crystal, symmetry, case, expt., theory, cell volume per atom [A^3/atom]
Tl2NbO3F, I4mm, -1.5% uniaxial strain along [100], -, r2SCAN meta-GGA, 16.9
SbTe, P-3m1, -, -, optB88-vdW, 34.6
Sb2Se2Te, R-3m, -, Sb2Se2Te (R3m): volume 28.79 Å³/atom (diffraction), rVV10, 30.0
Ge4SeTe3, Pm, -, -, DFT-LDA, 24.9
PbPdHf, Pnma, -, -, DFT (PBEsol), 20.5
B1 ZnS, -, (001) plane strained biaxially by -2.4%, "unstrained ZnS (8-layer polytype, P63mc): volume 19.71 Å³/atom (diffraction)", DFT-LDA, 14.8
CH3Cl, Cmc21, at 3 GPa, -, r2SCAN+rVV10, 9.5
Co3NiGa2, P-3m1, -, -, PET-OMat-S (machine-learned potential), 11.6